First-principles data

PET-MAD-S 1.6 (machine-learned potential) run on trigonal indium telluride (InTe₂) (space group No. 164), +2% biaxial strain in the (001) plane, other dimensions held finished: direction-averaged in-plane stress σip (positive for tension) = 1.844 GPa
DFT-PBE run on fcc Cu finished: average volume per atom = 12.0 Å³/atom [experiment: volume 11.81 Å³/atom (diffraction)]
DFT-PBE run on rhombohedral lithium silver oxide (LiAg₇O₄) (space group No. 166) finished: hole eff. mass (directional harmonic avg.) = 0.529 m₀
DFT (LDA) run on tantalum palladium sulfide (Ta₂PdS₆), nanosheet, +3.2% biaxial strain in its plane finished: nearest-neighbor distance averaged over all atoms = 2.397 angstrom, vertical distance between the top and bottom atoms = 3.520 angstrom, smallest first-neighbour distance of sulfur = 2.323 angstrom, maximum distance from S to its first-shell neighbors = 2.597 angstrom
PBE+U run on trigonal ZnMnOS (space group No. 156), -2.25% uniaxial strain along [0001], other dimensions held finished: max. atomic spin moment ms = 4.506 Bohr magnetons
PBE+D4 run on Ga2AlP3 (space group P3m1), +1.2% biaxial strain in the (0001) plane finished: E_strained − E_unstrained = 3.505 meV/atom, direction-averaged in-plane stress σip (positive for tension) = 2.273 GPa
DFT-PBE run on CuAu-ordered AlGaN₂, +2% biaxial strain in the (001) plane, other dimensions held finished: nearest-neighbor distance averaged over all atoms = 1.948 angstrom, smallest first-neighbour distance of nitrogen = 1.933 angstrom, maximum distance from N to its first-shell neighbors = 1.995 angstrom
DFT-PBE run on orthorhombic ReFePt₂ intermetallic (space group No. 47), on the lattice of MnFePt2 finished: magnetic moment = 0.00 μB per atom